Ag2CdGeSeTe3 [Cm] by r2SCAN → lattice constant a 8.777 Å, unit cell dimension b 8.893 Å, lattice parameter c 7.630 Å, theoretical density 5.833 g/cc, average nearest-neighbor distance 2.585 Å, lattice parameter β (conventional cell) 124.5 °
monoclinic ordered MgScMo₀.₅W₀.₅O₄ [C2/m, no. 12], +1.5% uniaxial strain parallel to [010] by r2SCAN (remark: not the ground state) → tension-positive uniaxial stress 3.223 GPa
orthorhombic cobalt nickel vanadium silicide (CoNiVSi₃) [I2₁2₁2₁, no. 24] by LDA (remark: doubtful: it includes the strain energy of another functional's geometry) → enthalpy of mixing ΔH_mix from the P-4m2 end members Co₂VSi₃ and Ni₂VSi₃ -43.54 meV atom⁻¹
ZnIn6SnN8 [P-42m] by HSE06 → computed direct gap Eg,dir 0.472 eV
cubic ordered YSe₀.₇₅S₀.₂₅ [Pm-3m, no. 221] by PET-OMAD-S (machine-learned potential) → bulk modulus K 83 GPa
Fe3Si [Fm-3m], -3.6% uniaxial strain along [110], other dimensions held by rMS-RPBEl → net spin moment 1.20 μ_B/atom [measured: unstrained Fe3Si (D0_3, Fm-3m): saturation moment per atom 1.15 μB (polycrystal, 300 K, MPMS magnetometry)]
hexagonal tantalum iridium germanide (TaIrGe) [P-6m2, no. 187], in the HfIrGe lattice by HISS+SOC → computed band gap 0.00 eV [measured: unstrained TaIrGe (cubic half-Heusler (LiAlSi-type), F-43m): band gap 1.64 eV (ceramic, 300 K, UV-vis diffuse reflectance)]
tetragonal ordered In₀.₈Al₀.₂As [I-4, no. 82] by PET-OMat-S (machine-learned potential) → elastic stiffness c44 36.92 GPa, isotropic Poisson ratio (VRH) 0.268, HV (empirical estimate) 4.238 GPa, polycrystalline longitudinal elastic wave velocity vl 4.185 km/s, transverse acoustic velocity vT in polycrystalline form 2.356 km/s, Debye temperature (elastic) 256.2 K
Pd4Te [P-421c] by PBEsol → N(E) within ~0.4 eV of EF 0.456 states/eV per atom, Voigt–Reuss–Hill shear modulus 30.90 GPa, polycrystalline Young's modulus (Hill) 86.98 GPa, elastic stiffness c11 199.3 GPa, elastic stiffness c12 130.3 GPa, elastic stiffness c13 147.1 GPa
double perovskite LiLa₂RuO₆ by HSE06 (remark: not the ground state; doubtful: differences from other cells or methods may come from unequal k-meshes, smearings or other settings) → max. atomic spin moment ms 1.816 Bohr magnetons [measured: ordered moment 2.2 μB (powder, for Ru, neutron diffraction)]
β-zirconium molybdate, -0.75% uniaxial strain parallel to [001] by LC-ωPBE → computed band gap 9.79 eV
cubic vanadium nickel selenide (VNi₃Se₄) [P-43m, no. 215] by optB88-vdW → computed band gap 0.00 eV